Simulation summary

According to MS2, Co2TiSi (space group Fm-3m) has a lattice constant a of 5.712 Å. Experiment gives it a = 5.743 Å.
According to GGA-PBEsol, NbBr₅ (space group #2) has a lattice constant a of 6.612 Å, a lattice constant b of 7.141 Å, a lattice constant c of 9.636 Å, a cell angle α of 108.99 degrees, a cell angle β of 90.81 degrees and a cell angle γ of 116.21 degrees.
At the revPBE level, lithiophilite (LiMnPO₄) shows a static dielectric constant of 15.
According to r2SCAN meta-GGA, EuF2 (space group Fm-3m) has a cohesive energy of 5.40 eV per atom.
According to vdW-DF-cx, rock-salt AgBr has an elastic constant C33 of 77.7 GPa, an elastic constant C44 of 5.8 GPa and an elastic constant C66 of 5.8 GPa. When AgBr (Fm-3m) is measured, the C44 is 7.28 GPa (rock salt, single crystal).
At the GGA-PBE level, hexagonal YAlO3 (space group P63/mmc) shows a computed band gap of 3.6 eV.
According to r2SCAN+rVV10, rock-salt PbSe (space group Fm-3m) has a computed least direct gap of 0.57 eV. In the lab, it shows a smallest direct gap of 0.29 eV (rocksalt, 300 K).
According to optB86b-vdW, Na₂B₈O₁₃ (space group #14) has a formation energy of -2.5 eV per atom. Experimentally, it has a formation enthalpy of -1413.2 kcal/mol (298 K).
According to HSE06 hybrid DFT, NiWO4 (space group P2/c) (remark: the highest of several in any direction) has a LO phonon at Γ of 923 cm⁻¹.
At the r2SCAN+rVV10 level, InSb2S4Cl (space group C2/m) shows a formation energy of -0.6 eV per atom.
According to revPBE+D3, HoN (space group Fm-3m) has a lattice constant a of 4.834 Å. When HoN (Fm-3m) is measured, a = 4.865 Å (powder).
According to revPBE, YCu₂ (space group #74) has a bulk modulus of 75 GPa.
At the r2SCAN meta-GGA level, CdCl2-type MnCl₂ shows a volume of 24 Å³ per atom.
At the HSE06 hybrid DFT level, B20 PtAl (space group #198) shows a formation energy of -1.2 eV per atom. When it is measured, the formation enthalpy is -47.95 kcal/mol (298 K).
At the GGA-PBEsol level, monoclinic ZnAs₂ shows a formation energy of -0.1 eV per atom. When it is measured, the formation enthalpy is -41.8 kJ/mol (single crystal, 298.15 K).
According to revPBE, Eu₂ZnGe₂OS₆ (space group #113) has a spin moment of Eu of 6.78 μB.
At the r2SCAN+rVV10 level, NaBaP₃O₉ (space group #19) shows a volume of 14 Å³ per atom. In experiments on it, the volume is 14.02 Å³/atom (diffraction).
At the vdW-DF2 level, YCo₃B₂ (space group #191) shows a lattice constant a of 5.096 Å and a lattice constant c of 3.074 Å. Measurements on it find a = 5.032, c = 3.025 Å (X-ray diffraction).
According to DFT-LDA, β-NaFeO2-type LiInS₂ has a volume of 22 Å³ per atom. In the lab, it shows a volume of 22.43 Å³/atom (diffraction).
According to PBE+D3, 3C-SiC (space group F-43m) has a longitudinal speed of sound of 12.1 km/s, a transverse speed of sound of 7.67 km/s and a Debye temperature of 1144 K. In the lab, SiC (F-43m) shows a longitudinal speed of sound of 11.2 km/s (cubic) and a Debye temperature of 1200 K (3C, 300 K). In the lab, SiC (phase not stated) shows a transverse speed of sound of 7.2 km/s (ceramic, armour-grade tile, density 3.155 g/cm3, ultrasonic).
According to r2SCANh, CdO (space group Fm-3m) has a Debye temperature of 370 K. In experiments on it, the Debye temperature is 415 K (cubic).
According to DFT-LDA, K₃GdF₆ (space group #14) (remark: without LO-TO splitting) has a highest zone-center phonon of 475 cm⁻¹.
According to revPBE, trigonal Te (space group #152) has a lattice constant a of 4.733 Å and a lattice constant c of 5.916 Å. In the lab, it shows a = 4.457, c = 5.927 Å (A8 (Se type), hexagonal, 298 K).
According to r2SCAN+D4, monoclinic Ga₂Se₃ has a volume of 25 Å³ per atom. As measured, it has a volume of 24.56 Å³/atom (diffraction).